GGA-PBEsol predicts that orthorhombic Ti₃TaAl₈ (space group Imm2) ((010) in-plane biaxial strain of -2%) has a lattice constant a of 3.851 Å, a lattice constant b of 3.998 Å, a lattice constant c of 23.71 Å, a density of 4.917 g/cm³, a mean distance to the nearest neighbour of 2.681 Å and a shortest distance from Ta to its first shell of neighbours of 2.698 Å. PET-OMat-S (machine-learned potential) predicts that TaWN2 (space group P3m1) has a formation energy of -0.42 eV per atom. In experiments on La2O3 (Ia-3), the volume is 18.62 Å³/atom (diffraction). GGA-PBE predicts that hexagonal La₂O₃ has a volume of 16.8 Å³ per atom. r²SCAN predicts that CrPS4 (space group C2/m) (spins ferromagnetic) (remark: doubtful: it includes the strain energy of another functional's geometry) has a formation energy of -0.62 eV per atom. r²SCAN gives monoclinic TiSi₂O₆ (space group C2) (+2% axial strain along [010] at fixed cross-section) (remark: doubtful) a mean electron effective mass of 5.59 electron masses. Measurements on GaP (F-43m) find a band gap of 2.24 eV (300 K). GW (G0W0@PBE) gives zinc-blende GaP (space group F4̄3m) a calculated band gap of 2.24 eV. GGA-PBEsol gives WMo5C6 (space group Amm2) (-0.5% uniaxial strain along [001]) a lattice constant a of 5.625 Å, a lattice constant b of 2.903 Å, a lattice constant c of 14.95 Å, a density of 10.01 g/cm³, a mean distance to the nearest neighbour of 2.179 Å and a shortest distance from Mo to its first shell of neighbours of 2.178 Å. DFT-LDA predicts that monoclinic Cd₃In₂GeO₈ (space group Cm) has a mean distance from the Ge site to its 6 nearest neighbours of 1.988 Å. GGA-PBE predicts that monoclinic ZrNbRe₂ (space group C2/m) (remark: doubtful: it includes the strain energy of another functional's geometry) has a formation energy of -0.07 eV per atom. GGA-PBEsol predicts that CsRbPt3S4 (space group Cmmm) has a formation energy of -0.76 eV per atom. CHGNet 0.3.0 (machine-learned potential) predicts that cubic MnAu (space group Pm3̄m) (remark: not the ground state) has a volume of 16.7 Å³ per atom. PBE+SOC gives NaCl-type LaAs ((001) in-plane biaxial strain of +3%) a calculated band gap of 0.00 eV. SevenNet-0 (machine-learned potential) predicts that orthorhombic SnSi₅Ge₆ (space group Pmm2) has a shear modulus (Hill average) of 25.43 GPa, a Young's modulus (Hill average) of 67.71 GPa, a Poisson's ratio (Hill average) of 0.331, a Vickers hardness (empirical estimate) of 3.841 GPa, a longitudinal speed of sound in a polycrystal of 4.896 km/s and a transverse speed of sound in a polycrystal of 2.461 km/s. GGA-PBE gives cubic Tl₃SbCl₆ (space group Fm3̄m) (under an applied pressure of 3 GPa) a volume of 32.0 Å³ per atom. GGA-PBEsol predicts that elpasolite Cs2NaBiF6 (space group Fm-3m) has a calculated band gap of 4.91 eV. Experimentally, As (R-3m) has a volume of 21.33 Å³/atom (78 K, diffraction). AM05 predicts that simple cubic As has a volume of 19.4 Å³ per atom. Experimentally, Cu2In (P63/mmc) has a formation enthalpy of -24 kJ/mol (η). r²SCAN predicts that Ni2In-type Cu₂In has a formation energy of 0.06 eV per atom. GGA-PBEsol predicts that tetragonal ordered Ba₀.₅Sr₀.₅TiO₃ (space group P4/mmm) ((110) in-plane biaxial strain of +2.4%) has a hole mass (harmonic mean over directions) of 1.149 m_e, an energy relative to the unstrained cell of 14.07 meV/atom and a mean in-plane stress, positive in tension of 7.584 GPa. GGA-PBE gives rhombohedral ordered Sc₀.₅Ga₀.₅N (space group R3̄m) ((0001) in-plane biaxial strain of +0.5%) a strain normal to the (0001) plane of -0.221 %. PBE+U predicts that orthorhombic CsNi₂F₅ (space group Imma) has a net magnetic moment of 0.00 μB per atom. PW91 predicts that a 2D form of MoS₂ (+3% uniaxial strain along the shortest lattice vector) has an electron affinity of 4.58 eV. GGA-PBE predicts that monoclinic Pt₃NiGeSi₃ (space group Pm) ((001)-plane biaxial strain: +1.6%, cell clamped out of plane) has a mean distance to the nearest neighbour of 2.410 Å, a shortest distance from Pt to its first shell of neighbours of 2.374 Å and a longest distance from Pt to its first shell of neighbours of 3.027 Å. Experiment gives unstrained CdTe (F-43m) a band gap of 1.5 eV (bulk). B3LYP predicts that sphalerite-type CdTe ((001) in-plane biaxial strain of +1.2%) has a calculated band gap of 1.44 eV. rev-vdW-DF2 predicts that Sn2MgO3 (space group P4/nmm) (-2.25% biaxial strain in the (001) plane) has a volume of 17.2 Å³ per atom.